Simulation summary

perovskite potassium nickel trifluoride (Pm-3m) by r2SCAN → total magnetic moment per atom 0.00 Bohr magnetons per atom
IrAuF6 (R-3) by r2SCAN → ΔE<sub>f</sub> -1.36 eV atom⁻¹
rhombohedral CaTiH<sub>4</sub> (R-3m) by PBEsol → wavenumber of the lowest-lying optical phonon at the Brillouin zone centre (negative if imaginary) 167.0 cm^-1
tetragonal Y<sub>2</sub>Pd<sub>3</sub>ZnSi<sub>4</sub> (P-4m2) by r2SCAN → V/N 17.1 Å^3/atom
tetragonal Ba<sub>4</sub>Bi<sub>2</sub>S (I4/mmm) by SG4 → m<sub>e</sub>* 0.08 m₀
trigonal Ti<sub>2</sub>Ru (P-3m1) by vdW-DF (remark: doubtful: it includes the strain energy of another functional's geometry) → ΔE<sub>f</sub> -0.47 eV atom⁻¹
hexagonal NbZnGa (P6<sub>3</sub>/mmc) by PBEsol → ΔE<sub>f</sub> -0.16 eV atom⁻¹
monoclinic Y<sub>2</sub>C<sub>3</sub>N<sub>6</sub> (C2/m), -2.4% biaxial strain in the (001) plane by DD-r²SCANH → calculated VBM–CBM gap 4.12 eV
tetragonal Mo<sub>8</sub>Co (I4/mmm) by r2SCAN → calculated density 9.976 g/cc, ⟨d<sub>NN</sub>⟩ 2.691 angstrom, lattice parameter along the a axis 9.359 angstrom, lattice constant c 3.142 angstrom, average Mo-site bond length (14 nearest neighbors) 2.890 angstrom
rock-salt lanthanum antimonide (Fm-3m) by HSE06 → V/N 34.9 Å^3/atom [experiment: volume = 34.35 Å³/atom (diffraction)]
triclinic MnZn<sub>2</sub>WO<sub>6</sub> (P1), spins 120° spiral by HSE06 → total magnetic moment per atom 0.00 Bohr magnetons per atom
tetragonal Mo (molybdenum) (I4/mmm) by CHGNet 0.3.0 (machine-learned potential) (remark: doubtful: the cell is unstable against strain in DFT) → single-crystal elastic constant C11 279.9 GPa, single-crystal elastic constant C12 162.8 GPa, single-crystal elastic constant C13 185.2 GPa, single-crystal elastic constant C33 251.2 GPa, single-crystal elastic constant C44 44.25 GPa
tetragonal Cs<sub>2</sub>NaNbOCl<sub>5</sub> (I4mm) by SevenNet-0 (machine-learned potential) → Hill-averaged shear modulus G<sub>H</sub> 9.45 GPa, VRH-averaged elastic modulus E 24.34 GPa, single-crystal elastic constant C11 26.48 GPa, single-crystal elastic constant C12 13.81 GPa, single-crystal elastic constant C13 13.40 GPa, single-crystal elastic constant C33 40.88 GPa
Mo2Ni3Au3 (Pmmn) by MACE-MPA-0 (machine-learned potential) → ΔE<sub>f</sub> 0.19 eV atom⁻¹
tetragonal Zn<sub>3</sub>SnSe<sub>4</sub> (I-42m) by r2SCAN → V/N 26.0 Å^3/atom
rhombohedral ZnNiO<sub>2</sub> (R3m), spins up-down-up-down by HSE06 → total magnetic moment per atom 0.00 Bohr magnetons per atom
HfZr2Pd4Ge2Si2 (Immm) by PET-OMat-S (machine-learned potential) → bulk modulus 155 GPa
hexagonal TiCr<sub>6</sub>Ge<sub>6</sub> (P6/mmm) by r2SCAN → mean density of states in a window of roughly ±0.4 eV centred on E<sub>F</sub> 0.789 states/eV per atom
monoclinic ordered Sn<sub>0.5</sub>Ge<sub>0.5</sub>Se (C2/m) by TM → V/N 23.9 Å^3/atom
trigonal Mn<sub>2</sub>Ga<sub>2</sub>Si (P-3m1), -2% biaxial strain in the (0001) plane by PBEsol → strain energy E<sub>s</sub> 12.78 meV/atom, average in-plane stress (σ<sub>xx</sub> + σ<sub>yy</sub>)/2 (tensile > 0) -7.511 GPa
tetragonal FePd<sub>4</sub>Zn (P4/mmm), +1.2% shear strain between [110] and [001] by PBEsol+DMFT (remark: not the ground state) → largest long-lived d-shell local moment in the paramagnetic state 2.864 μB, highest instantaneous on-site magnetic moment of the d electrons 2.995 μB
monoclinic La<sub>3</sub>Al<sub>2</sub>In<sub>4</sub> (C2/m) by SG4 (remark: doubtful: it includes the strain energy of another functional's geometry) → ΔE<sub>f</sub> -0.52 eV atom⁻¹
C15 ZrMo<sub>2</sub> by r2SCAN → mean density of states in a window of roughly ±0.2 eV centred on E<sub>F</sub> 0.518 states/eV per atom, Hill-averaged shear modulus G<sub>H</sub> 60.02 GPa, VRH-averaged elastic modulus E 163.5 GPa, single-crystal elastic constant C11 265.8 GPa, single-crystal elastic constant C12 162.9 GPa, single-crystal elastic constant C44 66.53 GPa [experiment: shear modulus = 66.1 GPa (C15 Laves, polycrystal, corrected for porosity, sample contains 5% Mo, pulse-echo ultrasound)]
rhombohedral BaB<sub>2</sub>O<sub>4</sub> (BBO) (R3c), +2% uniaxial strain along [0001] by PBEsol → strain energy E<sub>s</sub> 0.714 meV/atom, applied uniaxial stress (σ > 0 for tension) 0.817 GPa